Compound, Symmetry, Method, Result, experiment
BaCu₂GeS₄, #121, r²SCAN, electronic band gap at the r2SCAN level without SOC 1.11 eV, BaCu2GeS4 (P3121): band gap = 2.47 eV (powder)
NiRhPt6, P4/mmm, r²SCAN, color coordinate L* 89; CIELAB red-green coordinate a* -1; colour coordinate b* 2; chroma (C*_ab) 2, -
Ba-Mg-In compound BaMgIn₂, #166, r²SCAN, wavelength of the dip in reflectivity 560 nm; reflectance at the dip 48 %, -
Rb3CdNp2O9, P3m1, r2SCAN+U, mean Bader atomic volume of rubidium 22.1 Å3; mean Bader atomic volume of cadmium 14.6 Å3; mean Bader atomic volume of neptunium 13.6 Å3; mean Bader atomic volume of oxygen 14.3 Å3, -
Ba-Rh-Sn compound BaRh₂Sn₂, #129, r²SCAN, per-atom electron population of the occupied Ba(5p) states 6.0; E_F-referenced center of mass of the occupied Ba 5p partial DOS -13.35 eV; per-atom electron population of the occupied Rh(4d) states 8.6; E_F-referenced center of mass of the occupied Rh 4d partial DOS -2.27 eV; per-atom electron population of the occupied Sn(5s) states 1.5; E_F-referenced center of mass of the occupied Sn 5s partial DOS -7.64 eV, -
rubidium calcium ruthenium oxide (RbCaRu₂O₈), #164, r²SCAN, magnetization M 0.25 Bohr magnetons per atom, -
La-Pd-Zn compound La₅Pd₅Zn₂, #12, r²SCAN, La 5d projected DOS at the Fermi level (states/eV per La atom) 0.82; La 4f projected DOS at the Fermi level (states/eV per La atom) 0.086; Pd 4d projected DOS at the Fermi level (states/eV per Pd atom) 0.11; Zn 3d projected DOS at the Fermi level (states/eV per Zn atom) 0.007, -
Ca₄PI₅, #12, r2SCAN+rVV10, elastic constant C44 15.5 GPa; elastic constant C55 11.6 GPa; elastic constant C66 14.7 GPa; elastic constant C15 1.9 GPa; elastic constant C25 -1.8 GPa; elastic constant C35 -3.0 GPa, -